Simulation summary

Ti₅Co₄Sb₄ in #160 | PBE | largest local magnetic moment (spin contribution): 1.250 Bohr magnetons
2H-GaSb | LDA | G_Hill: 32.23 GPa | E_VRH: 80.46 GPa | second-order elastic constant C11: 102.5 GPa | second-order elastic constant C12: 35.55 GPa | second-order elastic constant C13: 21.65 GPa | second-order elastic constant C33: 116.7 GPa; vs experiment: GaSb (F-43m): shear modulus 34.2 GPa (isotropic average of measured elastic constants); GaSb (sphalerite, F-43m): Young's modulus 76 GPa
CuCdSn2O6 in R3 | PBE | formation energy: -1.2 eV per atom
GaI₃O₉ in #173, (0001) plane strained biaxially by +3.6%, remaining dimensions unchanged | PBE | mean nearest-neighbour distance: 1.849 Å | shortest Ga nearest-neighbour distance: 2.023 Å | first-shell Ga bond distance (max.): 2.041 Å